First-principles data

Sc6RuGe2 [P-62m] by r²SCAN → cell volume per atom 20.4 Å³/atom
ZrTaNb9 [Cm] by GGA-PBEsol → cell volume per atom 17.8 Å³/atom
Pb2Ca2SbBiS [I4mm] by HSE → cell volume per atom 32.3 Å³/atom
Ta4VMo [P4/mmm] by r²SCAN → cell volume per atom 16.8 Å³/atom
W2O3I4 [C2/m] by rev-vdW-DF2 → cell volume per atom 25.9 Å³/atom
TiRh3 [Pm-3m] by PET-MAD-S 1.6 (machine-learned potential) → cell volume per atom 14.0 Å³/atom [experiment: volume = 13.96 Å³/atom (diffraction)]
CuAlTeS [P-4] by GGA-PBEsol → cell volume per atom 22.2 Å³/atom
LaRu2B2 [Fddd] by PET-OMAD-S (machine-learned potential) → cell volume per atom 14.8 Å³/atom